Simulation summary

| Formula | Space group | Case | experimental value | Functional | Remark | Result |
|---|---|---|---|---|---|---|
| cadmium zinc telluride (Cd3Zn4Te7) | Cm | - | - | DFT-r2SCAN | - | bulk modulus K 45 GPa |
| Sr4AgAu2Bi | R-3m | - | - | DFT-r2SCAN | - | ΔEf -0.7 eV atom⁻¹ |
| zirconium tritelluride (ZrTe3) | P4/mmm | - | ZrTe3 (monoclinic, P21/m): band gap = 0 eV (a metal, no gap) | HSE12s | - | theoretical VBM–CBM gap 0.0 eV |
| C4Br4S3 | P-1 | (010) biaxial strain, ε = -1.5% | - | r²SCAN+D3(BJ)-ATM | - | elastic strain energy 0.615 meV/atom; mean in-plane normal stress in the tension-positive convention -0.306 GPa |
| B2 HfRu | Pm-3m | -1.5% uniaxial strain along [111] | - | DFT-PBEsol | without LO-TO splitting | top zone-centre optical mode 181 cm^-1 |
| C10H12Br2CuN4O2 | P-1 | at 2 gigapascals | C10H12Br2CuN4O2 (P-1) at ambient pressure: volume = 10.84 Å³/atom (123 K, diffraction) | r²SCAN+D3(BJ)-ATM | - | mean atomic volume 10 Å³/atom |
| LiNbPtZn intermetallic | F-43m | - | - | DFT (LDA) | - | mean atomic volume 14 Å³/atom |
| Hf2V2CN3 | Cmmm | - | - | PET-OMat-S (machine-learned potential) | without LO-TO splitting | top zone-centre optical mode 720 cm^-1 |
| C6H2B2Cl2Se4 | P-1 | -2% biaxial strain in the (001) plane | - | HSE06+D3(BJ) | - | effective mass of electrons 1.15 m₀ |
| Ni2AuCuIn2 | P-6m2 | - | - | PET-OMat-S (machine-learned potential) | - | ΔEf 0.1 eV atom⁻¹ |
| Sn2SeTe | - | atomically thin sheet, under an in-plane biaxial strain of +1% | - | GW (G0W0 from r²SCAN) | - | theoretical lowest direct bandgap 1.802 eV |
| FeAg3 intermetallic | Pm-3m | - | - | DFT-r2SCAN | not the ground state; doubtful: the run may have ended in a false, metastable or unconverged electronic or spin state | density of states within about 0.2 eV of the Fermi energy 1.539 states/eV per atom; average Fermi velocity 2.191 10⁵ m/s; spin polarization around the Fermi energy -81.65 %; largest local magnetic moment (spin contribution) 3.343 Bohr magnetons |